{"formula": "hcp Ge", "sg": "P6_3/mmc", "experimental value": "Ge (Fd-3m): volume = 22.63 Å³/atom (298 K, diffraction)", "xc": "DFT (r2SCAN)", "average volume per atom [A^3/atom]": 18.8}
{"formula": "Cr2MnB4", "sg": "Immm", "xc": "DFT (r2SCAN)", "average volume per atom [A^3/atom]": 8.2}
{"formula": "SrCu5Ge3", "sg": "Cmcm", "xc": "DFT (r2SCAN)", "average volume per atom [A^3/atom]": 16.4}
{"formula": "K2AgTaSe4", "sg": "Fddd", "xc": "DFT (r2SCAN)", "average volume per atom [A^3/atom]": 31.0}
{"formula": "RhO2H", "sg": "Pnnm", "case": "spin polarisation off", "xc": "DFT (r2SCAN)", "average volume per atom [A^3/atom]": 8.2}
{"formula": "KSn2Br5", "sg": "I4/mcm", "xc": "r2SCAN+rVV10", "average volume per atom [A^3/atom]": 30.8}
{"formula": "RhPS", "sg": "P213", "xc": "DFT (r2SCAN)", "average volume per atom [A^3/atom]": 15.2}
{"formula": "TiF4", "sg": "P2_1/m", "case": "spin polarisation off", "xc": "r2SCAN+rVV10", "average volume per atom [A^3/atom]": 13.7}
{"formula": "V2Sb", "sg": "Pmmn", "xc": "DFT (r2SCAN)", "average volume per atom [A^3/atom]": 17.6}
{"formula": "NbNiB2", "sg": "Pnma", "case": "spin polarisation off", "xc": "DFT (PBE)", "average volume per atom [A^3/atom]": 10.0}
{"formula": "monazite LaCrO4", "xc": "r2SCAN+U", "average volume per atom [A^3/atom]": 13.7}
{"formula": "NaNi2O4", "sg": "P2/m", "xc": "DFT (r2SCAN)", "average volume per atom [A^3/atom]": 10.8}
{"formula": "Y2URu2", "sg": "Pbam", "xc": "DFT (r2SCAN)", "average volume per atom [A^3/atom]": 22.8}
{"formula": "Mn2CuSb2", "sg": "P-6m2", "xc": "r2SCAN+rVV10", "average volume per atom [A^3/atom]": 19.1}
{"formula": "La2GeAs", "sg": "Cmcm", "xc": "r2SCAN+rVV10", "average volume per atom [A^3/atom]": 28.4}
{"formula": "PbAl2O4", "sg": "Ama2", "experimental value": "volume = 14.14 Å³/atom (diffraction)", "xc": "DFT (PBE)", "average volume per atom [A^3/atom]": 14.6}